revPBE+D3 run on CeAl2 in Fd-3m finished: cell length a = 7.805 Å [lab value: a = 8.09 Å (powder)]
HSEsol run on alpha-zirconium monosilicide finished: formation energy = -1.08 eV/atom [lab value: formation enthalpy = -37 kcal/mol (FeB type, 298 K)]
DFT-HSE06 run on Bi7O5F11 in C2 (remark: it relaxed far from the starting structure) finished: cell length a = 13.610 Å, unit-cell parameter b = 5.613 Å, c-axis lattice parameter = 9.197 Å, angle β between lattice vectors a and c = 96.02 degrees [lab value: a = 13.524, b = 5.529, c = 9.189 Å (293 K, powder X-ray diffraction, on the paper's own axes)]
DFT-PBE run on rhombohedral NaInSe2 in R-3m, #166 finished: formation energy = -0.80 eV/atom
SCAN run on CsPbI2Br in Pnma finished: formation energy = -1.22 eV/atom
r2SCAN0 run on Lu2O3 in Ia-3 finished: isotropic modulus of rigidity = 78.3 GPa, aggregate Young's modulus = 204 GPa, aggregate Poisson's ratio = 0.299, C11 = 257 GPa, C12 = 125 GPa, C13 = 125 GPa [lab value: shear modulus = 69.31 GPa (Mn2O3 type, polycrystal, 293 K, 96% dense, resonance), Young's modulus = 178 GPa (ceramic), Poisson's ratio = 0.287 (polycrystal, 95.7% dense, 293 K, sonic resonance)]
RPBE run on T′-phase neodymium cuprate finished: average volume per atom = 14.4 Å3/atom [lab value: volume = 13.53 Å³/atom (diffraction)]
B3LYP run on hexagonal holmium manganite in P6_3cm, #185 finished: incompressibility = 165 GPa